Calculations on epsilon-TaN [P-62m] (-3% (0001) biaxial strain) with PET-OMAD-S (machine-learned potential) yield a volume of 10.7 Å³ per atom. Measurements on unstrained TaN (P-62m) find a volume of 11.34 Å³/atom (diffraction).

Calculations on L12 NbCo3 [Pm-3m] with PBEsol yield a volume of 11.5 Å³ per atom.

Calculations on HfSi7C8 [P3m1] with LDA yield a volume of 10.8 Å³ per atom.

Calculations on Al2PAs [Cm] with GFN1-xTB (tight binding) yield a volume of 21.5 Å³ per atom.